Calculated properties

- CuInTe₂ (copper indium telluride) in No. 12: PBEsol computed bandgap 0.00 eV [experiment: CuInTe2 (I-42d): band gap 1.06 eV]
- In2GaAlSb4 in P3m1, (11-20) surface, 4.5 Å film: LDA computed bandgap 1.41 eV
- (110)-oriented fcc calcium surface in No. 225, 5.9 Å thick film: PBE+D3(BJ) computed bandgap 0.00 eV [experiment: bulk Ca (Fm-3m): band gap 0 eV (a metal, no gap)]
- Si (silicon) in No. 206, (001) surface plane, H-terminated 10.0 Å slab: HSE03 computed bandgap 0.81 eV [experiment: bulk Si (Ia-3): band gap 0.03 eV (far-infrared transmission)]
- (0001)-oriented Ni₃Co surface in No. 194, 4.0 Å thick film: LDA computed bandgap 0.00 eV
- PtOS in No. 156: HSE06@PBE computed bandgap 1.33 eV
- (112̄0)-oriented CuPt-ordered GaInAs₂ surface in No. 160, 6.3 Å thick film: r²SCAN computed bandgap 0.67 eV [experiment: Ga0.5In0.5As (alloy, F-43m): band gap 0.72 eV (polycrystal, 300 K, direct, n = 5e16 to 2.5e18 cm-3, photoconductivity)]
- AlAs (aluminum arsenide), (10-10) film, around 14 Å in thickness: LAK computed bandgap 2.03 eV
- CdMgI₄ in No. 12: PBE0@PBE computed bandgap 3.89 eV
- FeVO₄ (ferric vanadate) in No. 63: r²SCAN (remark: not the ground state; doubtful) computed bandgap 0.80 eV [experiment: FeVO4 (phase I, P-1): band gap 2.1 eV]
- γ-GaSe in R3m: PBE+D3(BJ) computed bandgap 0.78 eV [experiment: band gap 2.1 eV (Photoluminescence)]
- CaMgSe2 in P4/mmm: PBE0@PBE computed bandgap 2.82 eV
- ZrVC2 in R-3m: r²SCAN computed bandgap 0.00 eV
- (110)-oriented Sn₄PbTe₅ surface in No. 139, 6.4 Å thick film: PBE computed bandgap 0.68 eV
- Sn₃HfS₈ in No. 164, sheet, 3-layer stack: rev-vdW-DF2 computed bandgap 0.78 eV
- (0001)-oriented alpha-quartz silicon dioxide surface in No. 154, 9.1 Å thick film: HSE06@PBE computed bandgap 5.64 eV [experiment: bulk SiO2 (quartz, P3121): band gap 9.0 eV (approximate)]
- AlTaO₄ (aluminium tantalate), (001) film, ca. 10 Å thick, outermost oxygen exchanged for tellurium: optB88-vdW computed bandgap 0.20 eV
- MoSTe in No. 160, sheet, 2-layer stack: LDA (remark: doubtful: the gap is so narrow that the bands may be crossed or inverted) computed bandgap 0.05 eV
- GeSb2Se2Te2 in R3m, sheet, 2 layers: PBE (remark: doubtful: the gap is so narrow that the bands may be crossed or inverted) computed bandgap 0.02 eV
- VCoSi, (110) film, about 12 Å thick (on the ordered crystal's own axes): PBE computed bandgap 0.00 eV
- (110)-oriented Hg₂SeTe surface in No. 26, 3.9 Å thick film: r2SCAN+rVV10 computed bandgap 1.13 eV
- VNb₄TaN₆ in No. 174: LDA computed bandgap 0.00 eV
- HfZrCa₂O₆ in No. 160: r²SCAN computed bandgap 4.45 eV
- (110)-oriented AlIrMnTa surface in No. 216, 8.5 Å thick film: LDA (remark: doubtful) computed bandgap 0.00 eV